Within vdW-DF-cx, Nb$_2$CSi in R$\bar{3}$m is found to have a DOS within ~0.2 eV of E$_F$ of 0.644 states/eV per atom and an average Fermi velocity of 4.431 10⁵ m/s.

Zr$_2$TiN$_3$ in P$\bar{3}$m1 was studied in MACE-MPA-0 (machine-learned potential), where its incompressibility equals 257 GPa.

TaMnFe in Amm2 was studied in DFT-PBEsol, where its unit-cell edge length a equals 7.829 angstrom, its lattice constant b equals 4.711 angstrom, its unit cell dimension c equals 8.118 angstrom, its density ρ equals 12.94 g/cc, its average nearest-neighbor distance ⟨d$_{NN}$⟩ equals 2.451 angstrom and its d$_{min}$(Mn–first shell) equals 2.271 angstrom.

Within DFT-PBE, a sheet of HfZrSeS3O2 (remark: doubtful) is found to have an electron affinity of 4.01 eV.

Sr$_2$AlTaO$_6$ in C2/m was studied in DFT-PBEsol, where its atomic volume equals 11.8 Å3/atom.

CsAu in Pm$\bar{3}$m (using the RbAu cell parameters) was studied in DFT-PBE (remark: without LO-TO splitting), where its maximum zone-center phonon frequency (no LO-TO splitting) equals 63 cm^-1.

Within DFT-PBE, 2H-AgInO2 in P63/mmc (remark: without LO-TO splitting) is found to have a maximum zone-center phonon frequency (no LO-TO splitting) of 606 cm^-1. When AgInO2 (3-layer polytype, R-3m) is measured, the highest zone-centre phonon is 614 cm⁻¹ (powder, Raman).

Within DFT-PBE, MgNb$_2$O$_6$ in P$\bar{4}$2$_1$m (+2.25% uniaxial strain parallel to [110]) is found to have a unit-cell edge length a of 4.816 angstrom, a unit cell dimension c of 9.300 angstrom, a density ρ of 4.713 g/cc, an average nearest-neighbor distance ⟨d$_{NN}$⟩ of 1.941 angstrom, a d$_{min}$(O–first shell) of 1.835 angstrom and a longest O–X distance (X = first-shell neighbor) of 2.247 angstrom. Experiment gives unstrained MgNb2O6 (magnocolumbite, Pbcn) a density of 4.99 g/cm³.

Within DFT-PBEsol, Sr$_2$TiMoTe$_6$ in P$\bar{3}$m1 is found to have a ΔE$_f$ of -0.72 eV/atom.

Within PBE+D3(BJ), Sn$_2$P in I4$_1$/amd is found to have an incompressibility of 63 GPa.

ordered Ga$_{0.5}$Al$_{0.5}$P in Pmc2$_1$ was studied in PET-OMat-S (machine-learned potential), where its atomic volume equals 20.9 Å3/atom.

Sc4GaN5 in C2/m (+1% biaxial strain in the (100) plane) was studied in DFT-PBE, where its m$_h$* (harmonic average over directions) equals 0.441 m₀, its ΔE vs. the undeformed cell equals 2.749 meV/atom and its average of the two in-plane principal stresses (tension taken as positive) equals 4.023 GPa.

Pb$_5$CdTe$_6$ in C2/m (+1% uniaxial strain parallel to [100]) was studied in DFT-PBEsol, where its longest Cd–X distance (X = first-shell neighbor) equals 3.089 angstrom and its avg. transverse strain ε$_T$ equals -0.348 %.

Within PBE+D3(BJ), ordered Mg$_{0.5}$Zn$_{0.5}$O in Pmma (ε$_{biax}$ = -1% in the (100) plane) is found to have a longest O–X distance (X = first-shell neighbor) of 2.179 angstrom and a lattice strain Δd/d$_0$ of the (100) planes of 0.931 %.

ZnV$_2$O$_6$ in C2 (ε$_{biax}$ = +0.75% in the (001) plane) was studied in DFT-PBEsol (remark: doubtful), where its unit-cell edge length a equals 9.967 angstrom, its density ρ equals 3.609 g/cc, its longest Zn–X distance (X = first-shell neighbor) equals 1.946 angstrom and its lattice strain Δd/d$_0$ of the (001) planes equals -0.267 %.

SnCdSSe in P4/mmm was studied in rVV10, where its DOS within ~0.4 eV of E$_F$ equals 0.178 states/eV per atom and its highest zone-center phonon frequency of the computed cell equals 226.1 cm^-1.

Within PET-MAD-S 1.6 (machine-learned potential), CaCu$_3$Zn$_2$ in Cmmm (ε$_{biax}$ = -1% in the (010) plane) is found to have an atomic volume of 15.4 Å3/atom.

Co in Fm$\bar{3}$m was studied in SCAN, where its magnetic moment per atom equals 1.81 μB per atom. In experiments on Co (Fm-3m), the saturation moment per atom is 1.7 μB (close-packed cubic).

SnFCl in P4/nmm was studied in AM05, where its computed band-gap energy equals 2.43 eV.

Within rVV10, ordered In$_{0.25}$Ga$_{0.75}$Se in P3m1 is found to have a min. optical phonon freq. at Γ (imag. as negative) of 19.52 cm^-1.

Within PET-OMat-S (machine-learned potential), Th$_5$Sn$_3$ in P6$_3$/mcm is found to have a ΔE$_f$ of -0.48 eV/atom. Experiment gives it a formation enthalpy of -510 kJ/mol (give or take 0.021, by direct synthesis calorimetry).

Within r2SCAN+D3(BJ), ordered In$_{0.25}$Al$_{0.75}$P$_{0.5}$As$_{0.5}$ in P3m1 is found to have a CBM effective mass of 0.34 m₀.

CuIn$_2$ in Amm2 (under 0.5 GPa) was studied in DFT (LDA), where its computed band-gap energy equals 0.00 eV.

HgCdSeTe in P3m1 (on the lattice of HgZnSeTe) was studied in PBE0, where its computed band-gap energy equals 1.27 eV.

ordered Mg$_{0.5}$Cd$_{0.25}$Zn$_{0.25}$O in P4/mmm (ε$_{biax}$ = -3% in the (001) plane) was studied in DFT-PBEsol, where its min. optical phonon freq. at Γ (imag. as negative) equals -67.32 cm^-1.

CsVI$_3$ in P6$_3$/mmc (ferromagnetic (10$\bar{1}$0) planes stacked antiferromagnetically) was studied in DFT-r2SCAN, where its magnetic moment per atom equals 0.00 μB per atom.

Pb$_3$SeO$_6$ in Cmcm was studied in r2SCAN+rVV10 (remark: doubtful), where its m$_h$* (harmonic average over directions) equals 4.150 m₀.

SiO$_2$ in Fd$\bar{3}$m (ε$_{biax}$ = -1% in the (111) plane) was studied in PBE0@PBE, where its computed minimum direct band gap equals 7.933 eV. Experiment gives unstrained SiO2 (P42/mnm) an optical gap of 8.75 eV (single crystal, 290 K, optical absorption threshold).

A two-dimensional crystal of ordered W$_{0.5}$Mo$_{0.5}$S$_2$ (uniaxially strained in-plane by -1%, normal to a shortest lattice vector) was studied in DFT-r2SCAN, where its unit-cell edge length a equals 3.192 angstrom, its lattice constant b equals 5.461 angstrom, its average nearest-neighbor distance ⟨d$_{NN}$⟩ equals 2.399 angstrom, its thickness excluding van der Waals radii equals 3.121 angstrom, its d$_{min}$(S–first shell) equals 2.394 angstrom and its longest S–X distance (X = first-shell neighbor) equals 2.409 angstrom.

Within r2SCAN+rVV10, SnCd$_2$F$_6$ in I4/mmm is found to have a computed band-gap energy of 1.90 eV.

Within DFT-r2SCAN, HfSnS4 in Imma is found to have a CBM effective mass of 0.24 m₀.

Within rSCAN, VBr$_2$ in P$\bar{3}$m1 (using the VI$_2$ cell parameters) is found to have a magnetic moment per atom of 1.00 μB per atom.